{"compound": "LuHI2", "space_group": "P63/mmc", "system": "-0.8% uniaxial strain along [11-20]", "method": "HSE06+D3", "calculated smallest direct gap [eV]": 4.070, "energy relative to the unstrained cell [meV/atom]": 0.449}
{"compound": "Zr2GeSiO8", "space_group": "I-4", "method": "DFT (PBEsol)", "calculated smallest direct gap [eV]": 4.222}
{"compound": "Ag2GeS3", "space_group": "Cmc21", "method": "SOGGA", "calculated smallest direct gap [eV]": 0.651, "lab value": "smallest direct gap 2.13 eV (powder, UV-vis diffuse reflectance)"}
{"compound": "C2HgN2O2", "space_group": "Cmce", "method": "B1WC", "calculated smallest direct gap [eV]": 4.970, "lab value": "optical gap 4.4 eV (optical measurement)"}
{"compound": "Na2ThAs2", "space_group": "P-3m1", "system": "on the lattice of Na2ThP2", "method": "HSE06 hybrid DFT", "calculated smallest direct gap [eV]": 2.090, "shear modulus (Hill average) [GPa]": 32.52, "Young's modulus (Hill average) [GPa]": 83.83, "elastic constant C11 [GPa]": 120.2, "elastic constant C12 [GPa]": 45.92, "elastic constant C13 [GPa]": 44.43}
{"compound": "Cd2Ge3O8", "space_group": "C2/m", "system": "+1.2% uniaxial strain along [100]", "method": "DFT (PBEsol)", "calculated smallest direct gap [eV]": 1.692}
{"compound": "delafossite LaCuO2", "space_group": "R-3m", "system": "-3% biaxial strain in the (11-20) plane", "method": "HSE06 hybrid DFT", "calculated smallest direct gap [eV]": 3.825, "energy relative to the unstrained cell [meV/atom]": 21.01, "mean in-plane stress, positive in tension [GPa]": -6.327}
{"compound": "SrB2S4", "space_group": "R-3", "system": "+3% biaxial strain in the (0001) plane", "method": "HSE06 hybrid DFT", "calculated smallest direct gap [eV]": 4.032, "hole mass (harmonic mean over directions) [m_e]": 1.790, "energy relative to the unstrained cell [meV/atom]": 11.26, "mean in-plane stress, positive in tension [GPa]": 2.489}
{"compound": "CTe2", "space_group": "Pbcn", "system": "+1.6% biaxial strain in the (001) plane", "method": "GW (G0W0 from r2SCAN)", "calculated smallest direct gap [eV]": 2.546}
{"compound": "InS", "space_group": "Pnnm", "system": "+1.5% uniaxial strain along [001], other dimensions held", "method": "TASK", "remark": "doubtful: a control may not isolate what it is meant to, or may not be quite as described", "calculated smallest direct gap [eV]": 2.729, "lab value": "unstrained InS (orthorhombic, Pnnm): smallest direct gap 2.58 eV (single crystal, 10 K, optical absorption)"}
{"compound": "C26H18Se2", "space_group": "P-1", "method": "DD-PBE0", "calculated smallest direct gap [eV]": 3.725}
{"compound": "chalcopyrite AgInSe2", "space_group": "I-42d", "system": "+1.6% uniaxial strain along [001]", "method": "HSE06 hybrid DFT", "calculated smallest direct gap [eV]": 0.990, "median energy of the optical transitions [eV]": 5.428, "energy relative to the unstrained cell [meV/atom]": 0.562, "uniaxial stress, positive in tension [GPa]": 0.402, "lab value": "unstrained AgInSe2 (I-42d): band gap 1.18 eV"}
{"compound": "SrO2", "space_group": "I4/mmm", "system": "at 3 GPa", "method": "HSE06 hybrid DFT", "calculated smallest direct gap [eV]": 4.586}
{"compound": "CuBiTe2", "space_group": "I-42d", "method": "r2SCAN meta-GGA", "remark": "doubtful: the gap is so narrow that the bands may be crossed or inverted", "calculated smallest direct gap [eV]": 0.427}
{"compound": "KBe2BO3Cl2", "space_group": "R32", "method": "HSE06@PBE", "calculated smallest direct gap [eV]": 7.171}
{"compound": "θ-Al2O3", "space_group": "C2/m", "system": "+2.4% uniaxial strain along [100]", "method": "mBJ", "calculated smallest direct gap [eV]": 6.760, "lab value": "unstrained Al2O3 (α, R-3c): band gap 8.8 eV (300 K)"}
{"compound": "double perovskite Cs2AgAsCl6", "space_group": "Fm-3m", "system": "on the lattice of Cs2AgSbCl6", "method": "M05-2X", "calculated smallest direct gap [eV]": 5.656}
{"compound": "CsHBr2", "space_group": "I4/mcm", "system": "+2.25% shear strain between [110] and [001]", "method": "HSE06 hybrid DFT", "calculated smallest direct gap [eV]": 5.658, "energy relative to the unstrained cell [meV/atom]": -0.259, "shear stress [GPa]": 0.097}
{"compound": "Pb2SrCaS4", "space_group": "P2/m", "method": "HSE06 hybrid DFT", "calculated smallest direct gap [eV]": 2.402, "hole mass (harmonic mean over directions) [m_e]": 0.356}
{"compound": "wurtz-stannite AgCd2GaS4", "system": "-3.6% uniaxial strain along [001], other dimensions held", "method": "HSE12s", "calculated smallest direct gap [eV]": 2.524, "lab value": "unstrained AgCd2GaS4 (orthorhombic, Pmn21): optical gap 2.15 eV (300 K)"}
{"compound": "Ag2SnCl6", "space_group": "R-3", "system": "-1% biaxial strain in the (0001) plane", "method": "DD-PBE0", "calculated smallest direct gap [eV]": 4.029}
{"compound": "In3Ga2P2Sb3", "space_group": "C2", "method": "optB88-vdW", "remark": "doubtful: the gap is so narrow that the bands may be crossed or inverted", "calculated smallest direct gap [eV]": 0.023}
{"compound": "La2Sn2O7 pyrochlore", "method": "SCAN", "calculated smallest direct gap [eV]": 3.518, "lab value": "band gap 4.5 eV (pyrochlore)"}
{"compound": "ordered Ga0.8Al0.2As", "space_group": "I-4", "method": "HSE06@PBE", "calculated smallest direct gap [eV]": 1.532, "lab value": "Ga0.8Al0.2As (alloy, F-43m): band gap 1.7 eV (film, host layers of quantum well solar cell)"}
{"compound": "GeSb2Se4", "system": "two-dimensional structure", "method": "rev-vdW-DF2", "remark": "doubtful: the gap is so narrow that the bands may be crossed or inverted", "calculated smallest direct gap [eV]": 0.396}
{"compound": "SrPdSe", "space_group": "I41md", "method": "HSE06 hybrid DFT", "calculated smallest direct gap [eV]": 0.827}
{"compound": "Cu3POSe3", "space_group": "Cm", "method": "r2SCAN meta-GGA", "calculated smallest direct gap [eV]": 0.763}
{"compound": "AlGeS3", "space_group": "P-31m", "method": "vdW-DF3-opt2", "calculated smallest direct gap [eV]": 1.772}
{"compound": "Pb4H6Cl10Si4", "space_group": "P-1", "system": "-3.6% uniaxial strain along [100], other dimensions held", "method": "B3PW91", "calculated smallest direct gap [eV]": 3.354}
{"compound": "Li2HgGeTe2S2", "space_group": "C2", "method": "DFT-LDA", "calculated smallest direct gap [eV]": 1.103}
{"compound": "Hf2SnGeO8", "space_group": "Cmmm", "method": "HSE06 hybrid DFT", "calculated smallest direct gap [eV]": 3.740, "hole mass (harmonic mean over directions) [m_e]": 1.686}
{"compound": "Sc2MoO6", "space_group": "I-42m", "method": "HSE06 hybrid DFT", "calculated smallest direct gap [eV]": 4.910, "shear modulus (Hill average) [GPa]": 59.79, "Young's modulus (Hill average) [GPa]": 159.2, "elastic constant C11 [GPa]": 201.4, "elastic constant C12 [GPa]": 149.7, "elastic constant C13 [GPa]": 112.7}